Simulation summary

[TPSS] BFe (space group Cmcm), +0.5% uniaxial deformation along [010] (remark: doubtful): energy relative to the unstrained cell = 0.198 meV/atom, uniaxial stress, positive in tension = 1.818 GPa
[PET-MAD-S 1.6 (machine-learned potential)] CsCl-type InLa: formation energy = -0.60 eV/atom
[r2SCAN-L] BiIn (space group P4/nmm), -2% uniaxial deformation along [110]: volume = 31.6 Å³/atom [observed: unstrained BiIn (P4/nmm): volume 29.88 Å³/atom (diffraction)]
[r2SCAN] CrSbZr (space group Pnma), -0.8% uniaxial deformation along [010]: calculated band gap = 0.00 eV
[MS1] SrNiSeO6 (space group P312), on the lattice of SrNiTeO6: calculated band gap = 1.65 eV
[r2SCAN] Mg₂NSc (space group R-3m): volume = 17.6 Å³/atom
[HSE06] S (space group Pm-3m): volume = 16.5 Å³/atom [observed: S (Fddd): volume 25.76 Å³/atom (298 K, diffraction)]
[r2SCAN+rVV10] BaCaO₆Ti₂ (space group P4mm): volume = 12.1 Å³/atom
[HSE06+D3(BJ)] VSn3S7Se (space group P3m1), -3% biaxial strain in the (0001) plane, other dimensions held: magnetic moment = 0.09 μB/atom
[HSE06] stannite Cu₂GeSe₄Zn: calculated smallest direct gap = 0.882 eV [observed: Cu2GeSe4Zn (I-4): band gap 1.38 eV (powder, diffuse reflectance)]
[PBEsol] CHfN₂Zr₃ (space group Imm2): density of states within about 0.2 eV of the Fermi level = 0.595 states/eV per atom
[MACE-MPA-0 (machine-learned potential)] KPrS₂ (space group R-3m): volume = 28.8 Å³/atom [observed: volume 27.77 Å³/atom (302 K, diffraction)]
[PBEsol] Cu₅Ta (space group P-62m), ε = +3% along [0001], all other strain components zero: density of states within about 0.2 eV of the Fermi level = 0.399 states/eV per atom, energy relative to the unstrained cell = 9.131 meV/atom, uniaxial stress, positive in tension = 8.066 GPa
[r2SCAN] BaPbNCl (space group Pmm2), at 1.5 GPa: volume = 26.3 Å³/atom
[r2SCAN] Bi2TaNbO8 (space group P2/c), on the lattice of Bi2TaVO8: mean distance to the nearest neighbour = 1.921 Å, mean distance from the Nb site to its 4 nearest neighbours = 1.836 Å
[LDA] antiperovskite InNSc₃, at p = 4.5 GPa: density of states within about 0.2 eV of the Fermi level = 0.456 states/eV per atom